| crystal | symmetry | system | functional | remark | result | experimental value |
|---|---|---|---|---|---|---|
| Mg3CuO4 | Pm-3m | neutral Cu vacancy defect, supercell size: 32 atoms | DFT-PBEsol | - | density of states within about 0.4 eV of the Fermi level 0.163 states/eV per atom | - |
| CoCu3Sn4(10-10) slab | P-3m1 | thickness t = 10.4 Å | DFT-PBE | - | work function 4.21 eV | - |
| WMoSi4 | C2/m | (100) surface, 3.9 Å film | DFT (LDA) | - | work function 4.59 eV | - |
| theta-Al2O3 | C2/m | (100) surface, 5.8 Å film | DFT-PBE | - | electron affinity 2.72 eV | Al2O3 (amorphous): electron affinity = 3 eV |
| KTlCl2 | P-3m1 | (10-10) surface, 15.0 Å film | SCAN | doubtful: it includes the strain energy of another functional's geometry | surface energy 0.18 J/m2 | - |
| FeB-type TiSi(1 0 0) slab | Pnma | thickness t = 16.1 Å | DFT-PBEsol | - | density of states within about 0.2 eV of the Fermi level 0.497 states/eV per atom | - |
| TaWMoN3 | P3m1 | vanadium atom occupying a W lattice site, 1/4 substitution | DFT-PBE | - | density of states within about 0.4 eV of the Fermi level 0.452 states/eV per atom | - |
| WMo2(10-10) slab | P-3m1 | thickness t = 7.7 Å | EAM (force field) | - | surface energy 2.56 J/m2 | - |
| half-Heusler ScPtSb | F-43m | Au atom occupying a Pt lattice site, 1/8 substitution | DFT-PBEsol | - | substitution energy 1.90 eV | - |
| Ti3VCN(1 0 0) slab | Imm2 | thickness t = 6.1 Å | PET-OMAD-S (machine-learned potential) | - | surface energy 2.19 J/m2 | - |
| ordered ZrS0.5SeTe0.5 | P3m1 | Bi atom occupying a Se lattice site (site 4 of 4), 1/12 substitution | r²SCAN+D3(BJ) | doubtful | density of states within about 0.4 eV of the Fermi level 0.304 states/eV per atom | - |
| AlH3 | Fd-3m | - | DFT-PBE | - | formation energy -0.01 eV/atom | formation enthalpy = -0.0207 eV per atom (by differential scanning calorimetry) |
| ScAlO3 | R3c | - | MACE-MPA-0 (machine-learned potential) | - | shear modulus (Hill average) 102.8 GPa; Young's modulus (Hill average) 259.0 GPa; elastic constant C11 367.7 GPa; elastic constant C12 159.9 GPa; elastic constant C13 91.54 GPa; elastic constant C33 249.0 GPa | ScAlO3 (perovskite, Pnma): shear modulus = 140 GPa (isotropic aggregate value) |
| CdAl4 | R-3m | neutral Al vacancy defect (next to 9 Al and 3 Cd), supercell size: 35 atoms | DFT-PBEsol | - | mean outward shift of the defect site's first shell of neighbours -0.072 Å; largest shift of a host atom 0.246 Å | - |
| ordered ZnHf0.75Zr0.25O3 | R3 | - | SevenNet-l3i5 (machine-learned potential) | - | volume 12.0 Å³/atom | - |
| In3Ga2PAs4 | R3m | (11-20) surface, 6.3 Å film | DFT-PBE | - | theoretical smallest direct gap 0.780 eV | - |